DFT results

When NbO4Rb3 (I-42m, No. 121) (+4.5% biaxial strain in the (100) plane, other dimensions held) is calculated with SCAN+rVV10 (remark: doubtful), the hole mass (harmonic mean over directions) is 5.057 m_e. When HgLi2Se4Si (I-42m, No. 121) is calculated with DFT-PBEsol, the hole mass (harmonic mean over directions) is 1.270 m_e, the shear modulus (Hill average) is 14.11 GPa, the Young's modulus (Hill average) is 37.61 GPa, the elastic constant C11 is 55.45 GPa and the elastic constant C12 is 37.59 GPa. When COTe (R3m) is calculated with optB88-vdW, the hole mass (harmonic mean over directions) is 1.486 m_e. When HgGa2SSe3 (P1) is calculated with DFT (r2SCAN), the hole mass (harmonic mean over directions) is 0.343 m_e. When B3InN4 (Cm, No. 8) is calculated with DFT (r2SCAN) (remark: doubtful), the hole mass (harmonic mean over directions) is 0.698 m_e. We ran HSEsol on C2H6N10S2 (P-1, No. 2) (remark: doubtful) and found that its hole mass (harmonic mean over directions) is 1.499 m_e. When BiCsNaTl (R3m, No. 160) is calculated with r2SCAN+D4, the hole mass (harmonic mean over directions) is 0.474 m_e. When BeCN2 (I-42d) (+0.75% biaxial strain in the (001) plane) is calculated with mBEEF, the hole mass (harmonic mean over directions) is 1.860 m_e, the energy relative to the unstrained cell is 0.080 meV/atom and the mean in-plane stress, positive in tension is 0.902 GPa. We ran PBEsol+D3(BJ) on C5H5BrIN (P21/m, No. 11) (remark: doubtful) and found that its hole mass (harmonic mean over directions) is 5.133 m_e. When Na3Ca3Sb2Bi (P-62m) is calculated with rVV10+U+SOC, the hole mass (harmonic mean over directions) is 0.165 m_e. We ran r2SCAN+rVV10 on nickel hexathiohypodiphosphate (C2/m, No. 12) (+1% uniaxial strain along [100]) and found that its hole mass (harmonic mean over directions) is 0.986 m_e, its largest spin moment on one atom is 1.361 μB, its energy relative to the unstrained cell is 0.755 meV/atom and its uniaxial stress, positive in tension is 1.415 GPa. In experiments on unstrained NiPS3 (C2/m), the ordered moment is 1.05 μB (for Ni, by neutron diffraction). We ran DFT-PBEsol on Na2CdSnSe4 (I-4) and found that its hole mass (harmonic mean over directions) is 0.473 m_e. We ran DFT-PBEsol on RbTe (P-62m, No. 189) (at 2 GPa) (remark: doubtful: the gap is so narrow that the bands may be inverted) and found that its hole mass (harmonic mean over directions) is 1.050 m_e. When C16H4Cl4N4 (P-1, No. 2) (at 6 GPa) is calculated with SG4 (remark: doubtful), the hole mass (harmonic mean over directions) is 1.529 m_e. We ran DFT (LDA) on In2NbO8V (P2, No. 3) (remark: doubtful) and found that its hole mass (harmonic mean over directions) is 1.221 m_e. We ran r2SCAN+D3(BJ) on β-GaS (P63/mmc) (+0.75% uniaxial strain along [11-20]) and found that its hole mass (harmonic mean over directions) is 0.476 m_e, its energy relative to the unstrained cell is 0.388 meV/atom and its uniaxial stress, positive in tension is 0.874 GPa.